HSE06 run on CaNaO₄V [Cmcm, No. 63] finished: calculated bandgap = 5.38 eV
r2SCAN+rVV10 run on BaBrPYb [R3m, No. 160] finished: calculated bandgap = 0.00 eV
HSE06 run on Cu₂H₈Ra₃ [R3̄m, No. 166] finished: calculated bandgap = 2.81 eV
HSE06 run on Pd₅SiTi [P4/mmm, No. 123] finished: calculated bandgap = 0.00 eV
r2SCAN run on Hf₂Mn₃Si [P6₃/mmc, No. 194] finished: calculated bandgap = 0.00 eV
HSE06 run on Ir2S3 [R-3c] finished: calculated bandgap = 2.03 eV
r2SCAN run on Au₃GaMg₄ [P4/mmm, No. 123] finished: calculated bandgap = 0.00 eV
HSE06 run on P₂Se [C2/m, No. 12] finished: calculated bandgap = 1.08 eV
HSE06 run on LiS₂Sb [R3̄, No. 148] finished: calculated bandgap = 1.93 eV
HSE06 run on RbSbSe₂ [P1̄, No. 2] finished: calculated bandgap = 2.19 eV
r2SCAN run on Mn₂Ni₉W [P4/mmm, No. 123] finished: calculated bandgap = 0.00 eV
r2SCAN run on K [Cmcm, No. 63] finished: calculated bandgap = 0.00 eV [observed: K (bcc, Im-3m): band gap = 0 eV (a metal, no gap)]
HSE06 run on Cs₂S₄Sn [C2/m, No. 12] finished: calculated bandgap = 2.97 eV
HSE06 run on dwornikite (NiSO₄·H₂O) finished: calculated bandgap = 5.66 eV
HSE06 run on Br₆Ra₂V [P2₁/c, No. 14] finished: calculated bandgap = 4.15 eV
HSE06 run on Ag₂F₈GaNi [P2/m, No. 10] finished: calculated bandgap = 0.56 eV
HSE06 run on Co₂RuSe₁₂Ta₄ [C2/m, No. 12] finished: calculated bandgap = 0.00 eV
r2SCAN run on Mg3(OH)2F4 [Pnnm] finished: calculated bandgap = 6.65 eV
HSE06 run on Ag8SnTe6 [Pmn21] finished: calculated bandgap = 0.77 eV
r2SCAN run on As₅Ca₂Pd₃ [Ibam, No. 72] finished: calculated bandgap = 0.00 eV
r2SCAN run on CaGeSc [P4/nmm, No. 129] finished: calculated bandgap = 0.00 eV
HSE06 run on Ni₂O₆PbSc [R3, No. 146] finished: calculated bandgap = 0.00 eV
r2SCAN run on Sc₃Y [Pmm2, No. 25] finished: calculated bandgap = 0.00 eV
GW (G₀W₀@r2SCAN) run on B₂Fe₂O₅ [P1̄, No. 2] finished: calculated bandgap = 2.90 eV [observed: band gap = 3.6 eV (absorption edge from diffuse reflectance)]
HSE06 run on Ga₂GeS₂₄V₁₂ [Imm2, No. 44] finished: calculated bandgap = 1.12 eV
HSE06 run on Li2PbGeSe4 [Cm] finished: calculated bandgap = 2.36 eV
HSE06 run on CaO₈S₂Zn [C2/m, No. 12] finished: calculated bandgap = 7.09 eV
HSE06 run on Ni₂Pd₉Pt [P4/mmm, No. 123] finished: calculated bandgap = 0.00 eV
HSE06 run on Br₆LiMnNa₂ [P1, No. 1] finished: calculated bandgap = 1.04 eV
HSE06 run on Rb2NpS3 [C2/m] finished: calculated bandgap = 2.57 eV
HSE06 run on Np₂PuRb₃S₆ [C2/m, No. 12] finished: calculated bandgap = 1.43 eV
HSE06 run on MgIr2Si2 [P4/nmm] finished: calculated bandgap = 0.00 eV